{"formula": "BiSeO", "sg": "I4/mmm", "case": "P = 6 GPa", "xc": "N12-SX", "calculated band-gap energy [eV]": 1.15}
{"formula": "Rb3CdH5", "sg": "I4/mcm", "case": "lattice parameters set to Cs3CdH5 values", "xc": "PBEsol", "lowest optical-branch frequency at the BZ center (negative for an imaginary mode) [1/cm]": 17.54, "direction-averaged optical dielectric constant": 3.071, "mean long-wavelength refractive index": 1.753, "Δn (n_e − n_o)": 0.030}
{"formula": "VTeCl", "sg": "C2/m", "xc": "rVV10", "volume [Å3/atom]": 22.6}
{"formula": "RbNa2AgO2", "sg": "Pnnm", "xc": "LDA", "volume [Å3/atom]": 17.7}
{"formula": "Ag2CdSiO4", "sg": "I-42m", "xc": "r2SCAN", "ρ_calc [g/cm3]": 6.173, "average nearest-neighbor distance [angstrom]": 1.885, "lattice constant a [angstrom]": 4.645, "lattice parameter c [angstrom]": 10.48, "mean distance between the cadmium site and the 4 closest atoms [angstrom]": 2.183}
{"formula": "Co2Pd5Pt", "sg": "I4/mmm", "xc": "PET-OMat-S (machine-learned potential)", "volume [Å3/atom]": 14.4}
{"formula": "RhSn2", "sg": "I4/mcm", "case": "under biaxial strain of +3% in the (110) plane, other dimensions fixed", "xc": "r2SCAN", "remark": "without LO-TO splitting", "ω_max(Γ) [1/cm]": 191}
{"formula": "MgHgSn2As3P", "sg": "P1", "xc": "PBEsol", "compression modulus [GPa]": 55}
{"formula": "NaCu3SSe", "sg": "P3m1", "xc": "HSE03", "effective mass of electrons [m₀]": 0.37}
{"formula": "Y3Ru2Zn", "sg": "P4/mmm", "xc": "HSE06", "density of states N(E) averaged over approximately E_F ± 0.2 eV [states/eV per atom]": 0.575}
{"formula": "InGaB2N4", "sg": "Amm2", "case": "ε = +3.6% along [010], all other strain components zero", "xc": "LDA", "calculated band-gap energy [eV]": 1.70}
{"formula": "Bi2Se2Te", "sg": "R3m", "xc": "PBEsol+D3(BJ)", "E − E(R-3m) [meV per atom]": -39.12}
{"formula": "NbTi2Mo5", "sg": "I4/mmm", "xc": "PBEsol", "lowest optical-branch frequency at the BZ center (negative for an imaginary mode) [1/cm]": 175.4, "phonon contribution to the basal-plane electrical resistivity at 300 K [μΩ cm]": 9.096, "c-axis ρ_e-ph at 300 K [μΩ cm]": 8.799, "electron-phonon coupling strength λ": 0.489, "conduction-electron mean free path at 300 K [nm]": 7.074}
{"formula": "Cu2Bi2O2SSe", "sg": "P4mm", "case": "ε = +2.4% along [001], all other strain components zero", "xc": "PBEsol+D3(BJ)", "calculated band-gap energy [eV]": 0.54, "experiment": "unstrained BiCuOS0.5Se0.5 (alloy, P4/nmm): band gap = 0.89 eV (infrared diffuse reflectance)"}
{"formula": "Al5Ni", "sg": "P4/mmm", "xc": "r2SCAN", "density of states N(E) averaged over approximately E_F ± 0.2 eV [states/eV per atom]": 0.355}
{"formula": "VW2C2N", "sg": "Amm2", "case": "lattice parameters set to NbW2C2N values", "xc": "vdW-DF-cx", "density of states N(E) averaged over approximately E_F ± 0.2 eV [states/eV per atom]": 0.157}